Calculated properties

| Compound | Space group | Case | Theory | Remark | Result | measured |
|---|---|---|---|---|---|---|
| PtNi₃Al₄ | R3 | +1% [0001] uniaxial strain, lateral dimensions fixed | AM05 | - | electronic density of states near the Fermi level (within about 0.2 eV) 0.260 states/eV per atom | - |
| CaCoO2 | P4/mmm | - | DFT-PBE | - | mass density 4.643 g/cc; average distance from each atom to its closest neighbor 2.053 angstrom; unit-cell parameter a 3.809 angstrom; unit cell dimension c 3.230 angstrom; average nearest-neighbor distance at the 4-coordinate Co site 1.904 angstrom | - |
| CuAu-type CuInSe₂ | - | - | DFT-r2SCAN | - | lowest zone-center optical phonon frequency (negative if imaginary) 39.40 cm⁻¹ | - |
| Hg₂ZnTe₃ | C2 | - | DFT-PBE | - | unit-cell parameter a 7.503 angstrom; b lattice parameter 4.929 angstrom; unit cell dimension c 10.37 angstrom; mass density 7.381 g/cc; average distance from each atom to its closest neighbor 2.707 angstrom; angle between the a and c axes of the conventional cell 94.42 ° | - |
| SrPbPCl | - | 2D slab | PBE0@PBE | doubtful | E_vac − E_VBM 6.64 eV | - |
| TiNbN2 | Pmm2 | - | DFT-PBEsol | - | electronic density of states near the Fermi level (within about 0.2 eV) 0.601 states/eV per atom; Fermi-surface average of vF 2.888 10⁵ m/s; Voigt–Reuss–Hill shear modulus 186.9 GPa; polycrystalline Young's modulus (Hill) 464.6 GPa; isotropic Poisson ratio (VRH) 0.243; longitudinal wave velocity of the polycrystalline aggregate 8.902 km/s | - |
| Co₆HfZr₂Si₆ | C2/m | +0.75% [100] uniaxial strain | PET-OMat-S (machine-learned potential) | - | volume per atom 13.5 Å^3/atom | - |
| HfNb3O8 | Cmmm | +1.6% uniaxial strain along [100] | MACE-MPA-0 (machine-learned potential) | - | energy relative to the unstrained structure 2.885 meV atom⁻¹; uniaxial stress (+ tensile, − compressive) 4.676 GPa | - |
| VTiGe₂ | Cmmm | - | r²SCAN+rVV10 | doubtful: it includes the strain energy of another functional's geometry | ΔHf -0.30 eV/atom | - |
| high quartz (SiO₂) | - | +1.5% [11̄00] uniaxial strain | DFT-r2SCAN | - | energy relative to the unstrained structure 1.251 meV atom⁻¹; uniaxial stress (+ tensile, − compressive) 2.063 GPa | - |
| CaF2 | P42/mnm | +3.6% biaxial strain in the (001) plane | GW (G0W0@PBEsol) | - | calculated Eg^dir 10.23 eV | unstrained CaF2 (Fm-3m): smallest direct gap 12.1 eV (far-UV reflectance) |
| Zr₂TiSiO₈ | Cmm2 | - | DFT-PBE | without LO-TO splitting | top zone-centre optical mode 789 cm⁻¹ | - |
| B27-TiB | - | +4.5% shear, axes [001] and [010] | DFT-PBEsol | - | calculated band-gap energy 0.00 eV | unstrained TiB (Pnma): band gap 0 eV (a metal, no gap) |
| CuAu-ordered InGaSb₂ | - | (110) biaxial strain, ε = -4.5% | DFT-PBE | - | energy relative to the unstrained structure 29.52 meV atom⁻¹; average in-plane stress (tensile positive) -3.337 GPa | - |
| FeB-type TiSi | Pnma | +1% uniaxial strain along [010] | PBE+rVV10L | - | electronic density of states near the Fermi level (within about 0.2 eV) 0.301 states/eV per atom; energy relative to the unstrained structure 0.828 meV atom⁻¹; uniaxial stress (+ tensile, − compressive) 2.089 GPa | - |
| InGa₅Se₄S₂ | Cm | (100) biaxial strain, ε = +2.4% | PBE+D3(BJ) | - | longest In bond length in the first coordination shell 2.640 angstrom; perpendicular strain ε⊥ along the (100) normal -2.835 % | - |
| AsPF₁₀ | P1̄ | - | PBE+D3(BJ) | - | ΔHf -2.18 eV/atom | - |
| LaLuO3 | P3m1 | +2% biaxial strain in the (0001) plane | DFT-PBEsol | - | perpendicular strain ε⊥ along the (0001) normal -2.341 % | - |
| Pb₂ZrSnO₆ | Fmm2 | - | DFT-PBE | - | volume per atom 14.5 Å^3/atom | - |
| LaYO₃ | P3m1 | - | DFT-PBEsol | without LO-TO splitting | top zone-centre optical mode 492 cm⁻¹ | - |
| GaAl₃O₆ | R3 | - | DFT-PBEsol | - | static dielectric constant 11.3 | - |
| MgGeO3 | C2/m | +1% biaxial strain in the (001) plane | revPBE+D3(BJ) | - | hole effective mass mh* harmonically averaged over directions 3.056 m₀ | - |
| B2 CoAl | Pm3̄m | P = 10 GPa | BLYP | - | electronic density of states near the Fermi level (within about 0.2 eV) 0.425 states/eV per atom | - |
| CuPb₄Se₄S₄ | R3m | - | DFT (LDA) | doubtful: it includes the strain energy of another functional's geometry | ΔHf -0.08 eV/atom | - |
| NaLi₂F₃ | I4/mmm | +2% [001] uniaxial strain, lateral dimensions fixed | HSE06@PBE | - | calculated Eg^dir 9.358 eV | - |
| InGaN2 | P3m1 | -1% biaxial strain in the (0001) plane | GFN1-xTB (tight binding) | - | energy relative to the unstrained structure 1.451 meV atom⁻¹; average in-plane stress (tensile positive) -1.626 GPa | - |
| PdAu₂In₃ | Cmmm | (100) biaxial strain, ε = -1% | DFT-r2SCAN | - | volume per atom 21.5 Å^3/atom | - |
| HfNb₃N₄ | P6̄m2 | - | SCAN | - | electronic density of states near the Fermi level (within about 0.2 eV) 0.179 states/eV per atom | - |
| Se₃Cl₂ | P2₁/c | -2.4% [100] uniaxial strain | PBE+D3(BJ) | - | calculated band-gap energy 1.52 eV | - |
| FeNbS₂Se₂ | P6̄m2 | - | rVV10 | - | lowest zone-center optical phonon frequency (negative if imaginary) 19.34 cm⁻¹ | - |
| In₄SeS₃ | Pm | - | DFT-PBEsol | - | unit-cell parameter a 4.423 angstrom; b lattice parameter 3.993 angstrom; unit cell dimension c 10.77 angstrom; mass density 5.541 g/cc; average distance from each atom to its closest neighbor 2.542 angstrom; angle between the a and c axes of the conventional cell 90.31 ° | - |
| GeSi₃ | Pmn2₁ | (010) biaxial strain, ε = -1.5% | GFN1-xTB (tight binding) | - | volume per atom 22.1 Å^3/atom | - |